Calculated properties

Within DD-RSH-CAM, ordered Mg0.5Zn0.5Te in Pmn21, #31 (ε_[100] = +2%, uniaxial) is found to have a theoretical smallest direct gap of 2.788 eV.

ZnCd3SeTe3 in Amm2 was studied in HSE06, where its formation energy equals -0.63 eV/atom.

SrPdZnAsSb in P4/nmm was studied in MACE-MPA-0 (machine-learned potential), where its formation energy equals -0.63 eV/atom.

Measurements on IrGe (Pnma) at ambient pressure find a band gap of 0 eV (a metal, no gap). iridium germanide (IrGe) in Pnma, #62 (6 GPa) was studied in rSCAN, where its theoretical band gap equals 0.00 eV.

intermetallic PtHg5 in P-62m, #189 was studied in PBEsol, where its formation energy equals 0.10 eV/atom.

manganese iridium germanide (MnIr2Ge) in Fm-3m, #225 was studied in r2SCAN, where its formation energy equals -0.33 eV/atom.

C7H5I2NO2 in P-1, #2 was studied in r2SCAN+D3(BJ), where its formation energy equals -0.16 eV/atom.

Measurements on Mn3P (I-4) find a volume of 12.13 Å³/atom (diffraction). Within PBEsol, manganese phosphide (Mn3P) in I-4, #82 is found to have a volume of 10.5 Å³/atom.

lanthanum silver bismuth fluoride (LaAgBiF) in P4/nmm, #129 was studied in r2SCAN, where its volume equals 22.3 Å³/atom.

Within PBEsol, intermetallic VCu5 in Cmmm, #65 (at the lattice parameters of VIr5) is found to have a mean distance to the nearest neighbour of 2.674 Å and a mean distance from the Cu site to its 12 nearest neighbours of 2.690 Å.

LuSb2O4Cl in P4/mmm was studied in PBEsol, where its formation energy equals -2.12 eV/atom.

Within MACE-MPA-0 (machine-learned potential), Cu2Bi2SnO4SeS in Cmcm, #63 (remark: without LO-TO splitting) is found to have a highest zone-center phonon frequency of 528 cm-1.

CClN in Pmmn, #59 was studied in rVV10, where its lowest optical phonon at the zone centre (negative if imaginary) equals 72.10 cm⁻¹.

Within HSE06, delafossite CuGaO2 in R-3m, #166 (shear strain of +3.38% between the [1-100] and [0001] directions) is found to have a mean distance to the nearest neighbour of 1.893 Å, a shortest distance from Cu to its first shell of neighbours of 1.860 Å and a longest distance from Cu to its first shell of neighbours of 1.860 Å.

Within HSE12s, C7H3F2As in P21/m (at 2 GPa) is found to have a theoretical smallest direct gap of 3.032 eV.

Cs2AgCoCl6 in P-3m1 (on the lattice of Rb2AgCoCl6) was studied in r2SCAN, where its bulk modulus equals 15 GPa.

Ga3Al2P4As in R3m, #160 ((0001) plane strained biaxially by +1.5%) was studied in PBEsol (remark: doubtful), where its mean electron effective mass equals 0.36 m_e.

intermetallic MnNi15 in Pm-3m, #221 was studied in vdW-DF2, where its density of states within about 0.4 eV of the Fermi level equals 2.051 states/eV per atom, its spin polarisation near the Fermi level equals -42.78 % and its largest spin moment on one atom equals 3.323 μB.

Within HSE06, Ge2SnS3Se3 in P3m1 is found to have a theoretical smallest direct gap of 1.089 eV.

VTaSiC3 in P3m1, #156 was studied in CHGNet 0.3.0 (machine-learned potential), where its volume equals 12.0 Å³/atom.

VRe in Imma was studied in PET-OMat-S (machine-learned potential), where its shear modulus (Hill average) equals 132.1 GPa, its Young's modulus (Hill average) equals 340.2 GPa, its Poisson's ratio (Hill average) equals 0.288, its longitudinal speed of sound in a polycrystal equals 5.634 km/s, its transverse speed of sound in a polycrystal equals 3.074 km/s and its elastic Debye temperature equals 422.6 K.

Within PBEsol, intermetallic MnFe8Pd2Ni in Pmm2, #25 (ε_[001] = +2.4%, uniaxial) (remark: doubtful) is found to have a longest distance from Pd to its first shell of neighbours of 2.641 Å and a mean transverse strain of -0.813 %.

Within LDA, Al3Ga3S6TeSe2 in Cm, #8 ((001) plane strained biaxially by +2%) is found to have a theoretical band gap of 0.47 eV.

Within HSE06, intermetallic Hf3RhNi2Al3 in P-62m, #189 is found to have a volume of 16.0 Å³/atom.

copper manganese telluride (Cu4MnTe4) in I-42m, #121 was studied in LDA, where its theoretical band gap equals 0.00 eV.

tin zirconium oxide (SnZrO3) in Amm2, #38 was studied in HSE06, where its mean electron effective mass equals 0.36 m_e.

HgGa4As4S in R3m, #160 was studied in r2SCAN, where its mean electron effective mass equals 0.05 m_e.

indium gold aluminum germanide (In3AuAl3Ge2) in P-62m, #189 ((10-10) plane strained biaxially by -1.2%) was studied in PBEsol (remark: doubtful), where its density of states within about 0.2 eV of the Fermi level equals 0.348 states/eV per atom.

potassium tin iodide (K2SnI6) in P4/mnc, #128 was studied in r2SCAN, where its hole mass (harmonic mean over directions) equals 1.003 m_e and its energy relative to the Fm-3m structure equals -22.80 meV/atom.

Within rev-vdW-DF2, PbSb2S4 in R-3m, #166 is found to have a hole mass (harmonic mean over directions) of 0.493 m_e, a shear modulus (Hill average) of 24.89 GPa, a Young's modulus (Hill average) of 61.63 GPa, an elastic constant C11 of 93.15 GPa and an elastic constant C12 of 27.17 GPa.

Within r2SCAN, intermetallic In8Ga3 in C2/m, #12 (at the lattice parameters of In8Sn3) is found to have a mean distance to the nearest neighbour of 3.194 Å and a mean distance from the Ga site to its 12 nearest neighbours of 3.347 Å.

Within LDA, Fe2AsI in R3m, #160 (remark: doubtful: the run may have ended in a false, metastable or unconverged electronic or spin state) is found to have a net magnetic moment of 1.13 μB/atom.